Computed values

Task: estimate the r2SCAN+rVV10 result for La10Te9 (space group P4/m).
Answer: net spin moment 0.0 Bohr magnetons per atom

Q: What does r2SCAN+D3 give for magnesium hydroxide (space group P4₁2₁2, No. 92)?
A: The volume is 7 Å^3/atom.
Experiment gives Mg(OH)2 (P-3m1) a volume of 8.20 Å³/atom (diffraction).

Q: What does r2SCAN meta-GGA give for AuAlS₂ (space group R3̄m, No. 166)?
A: The theoretical minimum vertical gap between the valence and conduction bands is 2.48 eV.

Q: What does r2SCAN meta-GGA give for AuInS2 (space group P63/mmc)?
A: The theoretical minimum vertical gap between the valence and conduction bands is 1.48 eV.

Task: estimate the HSE06 hybrid DFT result for Na₄Si₅N₈ (space group C2, No. 5).
Answer: theoretical minimum vertical gap between the valence and conduction bands 5.05 eV and theoretical density 3.09 g/cm^3

Q: What does HSE06 hybrid DFT give for TiSiO4 (space group F-43m)?
A: The theoretical energy gap is 5.9 eV.

Q: What does r2SCAN+rVV10 give for CaCl2-type calcium bromide (space group Pnnm, No. 58)?
A: The net spin moment is 0.0 Bohr magnetons per atom.

Q: What does r2SCAN+rVV10 give for RbAgTe (space group P4/nmm, No. 129)?
A: The gravimetric O₂ uptake in the first step is 5.0 %.

Task: estimate the DFT (PBE) result for NdCuPdO4 (space group C2/c).
Answer: volume 12 Å^3/atom

Q: What does r2SCAN+U give for 12R-BaFeO₃?
A: The volume is 13 Å^3/atom.
In the lab, BaFeO3 (R3m) shows a volume of 13.08 Å³/atom (293 K, diffraction).

Q: What does r2SCAN+rVV10 give for Na2CuTaTe4 (space group I222)?
A: The volume is 30 Å^3/atom.

Q: What does HSE06 hybrid DFT give for MgGa₂Te₄ (space group P2₁, No. 4)?
A: The theoretical energy gap is 1.6 eV.

Task: estimate the r2SCAN+U+rVV10 result for NiFeO₂(OH) (space group R3m, No. 160).
Answer: maximum magnetic moment on an individual atom 3.88 μB, Js 0.00 T and energy of the lowest non-ferromagnetic order relative to the ferromagnetic state -77 meV per magnetic atom

Q: What does r2SCAN meta-GGA give for LaEuAlO₄ (space group I4mm, No. 107)?
A: The theoretical density is 7.22 g/cm^3, the energy above the lowest-energy combination of other phases is 6 meV/atom and the cohesive energy of the solid is 6.45 eV/atom.

Q: What does G0W0@r2SCAN, before the exciton give for lithium hydrogen sulfate (space group P1, No. 1)?
A: The theoretical G₀W₀ quasiparticle gap (excitonic effects neglected) is 10.03 eV.

Task: estimate the r2SCAN meta-GGA result for Si₂O₃(OH)₂·3H₂O (space group P1, No. 1).
Answer: theoretical energy gap 6.1 eV